{"formula": "CdO8Sc4Zn", "sg": "F-43m", "xc": "PET-OMAD-S (machine-learned potential)", "longitudinal wave speed c_L in a polycrystal [km/s]": 7.058, "speed of sound (shear waves, polycrystal) [km/s]": 3.597, "Debye temperature derived from elastic moduli [K]": 519.5}
{"formula": "AgAuZn2Zr2", "sg": "P-6m2", "case": "pressure: 2.5 GPa", "xc": "rVV10", "density of states within about 0.2 eV of the Fermi energy [states/eV per atom]": 0.557}
{"formula": "AgScSnO4", "sg": "I-4", "xc": "MS1", "average electron effective mass [m_0]": 0.56}
{"formula": "chalcopyrite magnesium germanium arsenide", "case": "pressure: 3 GPa", "xc": "r2SCAN meta-GGA", "remark": "without LO-TO splitting", "highest Γ-point phonon frequency [cm⁻¹]": 313}
{"formula": "HgS5Zn4", "sg": "I-4", "case": "ε_biax = -0.8% in the (001) plane", "xc": "r2SCAN meta-GGA", "remark": "without LO-TO splitting", "highest Γ-point phonon frequency [cm⁻¹]": 329}
{"formula": "2H-tungsten diselenide", "sg": "P6_3/mmc", "case": "ε_biax = +4.5% in the (0001) plane", "xc": "GW (G0W0 from HSE06)", "calculated E_g^dir [eV]": 1.531, "experiment": "unstrained WSe2 (P63/mmc): smallest direct gap = 1.62 eV (spectroscopic ellipsometry)"}
{"formula": "CInNbTa", "sg": "P-6m2", "xc": "AM05", "mean atomic volume [Å3/atom]": 15.4}
{"formula": "silver aluminum selenide", "sg": "P-4m2", "xc": "GGA-PBEsol", "lowest Γ-point phonon frequency excluding acoustic modes (imaginary reported as negative) [cm⁻¹]": 45.94, "c-axis phonon thermal conductivity κ_ph at T = 300 K [W/(m·K)]": 1.169}